| crystal | space group | functional | remark | K0 [GPa] | observed |
|---|---|---|---|---|---|
| BiSb3Se3Te3 | R3m | PET-OMat-S+D3(BJ) (machine-learned potential) | - | 38 | - |
| silver copper sulfide | No. 63 | PET-OMat-S (machine-learned potential) | - | 43 | - |
| InAlAsSb | No. 156 | DFT-PBEsol | - | 54 | - |
| SiGe | No. 8 | PET-OMAD-S (machine-learned potential) | - | 76 | - |
| fcc iron | - | PET-OMat-S (machine-learned potential) | not the ground state | 106 | bulk modulus = 127 GPa (fcc, zero-pressure value from linear pressure fit, synchrotron X-ray diffraction) |
| Sc7InN8 | No. 12 | PET-OMat-S (machine-learned potential) | - | 189 | - |
| Na3NbS4 | No. 215 | DFT-PBEsol | - | 9 | - |
| SrCaRu2O6 | No. 123 | DFT-PBEsol | - | 187 | - |
| InScSe3 | No. 194 | DFT (LDA) | - | 66 | - |
| Li2SO3 | No. 9 | DFT (LDA) | - | 63 | - |
| SnSeTe | No. 156 | rev-vdW-DF2 | - | 48 | - |
| HgZn2SeTe2 | No. 119 | Stillinger-Weber (force field) | - | 56 | - |
| Nb2RuPt | No. 123 | MACE-MPA-0 (machine-learned potential) | - | 197 | - |
| PbSrSb4O12 | No. 162 | SevenNet-l3i5 (machine-learned potential) | - | 90 | - |
| anatase titanium dioxide | No. 141 | Buckingham (force field) | - | 176 | bulk modulus = 178 GPa (powder, high-pressure X-ray diffraction) |
| scandium tantalate | No. 65 | DFT-PBEsol | - | 203 | - |
| scandium | No. 191 | DFT-r2SCAN | - | 55 | Sc (P63/mmc): bulk modulus = 57 GPa (293 K, adiabatic) |
| CrMn2S3 | No. 12 | MACE-MPA-0 (machine-learned potential) | - | 47 | - |
| HfSnSi2O8 | No. 71 | SevenNet-0 (machine-learned potential) | - | 245 | - |
| LaAgTi2O6 | P4/mmm | MACE-MPA-0 (machine-learned potential) | - | 193 | - |
| InGa2N2As | No. 44 | PET-MAD-S 1.6 (machine-learned potential) | - | 117 | - |
| MgMn3S4 | P-4m2 | SevenNet-0 (machine-learned potential) | - | 55 | - |
| SnWTe8 | No. 89 | PET-OMat-S (machine-learned potential) | - | 17 | - |
| SbRuFe2O6 | No. 146 | SevenNet-l3i5 (machine-learned potential) | - | 198 | - |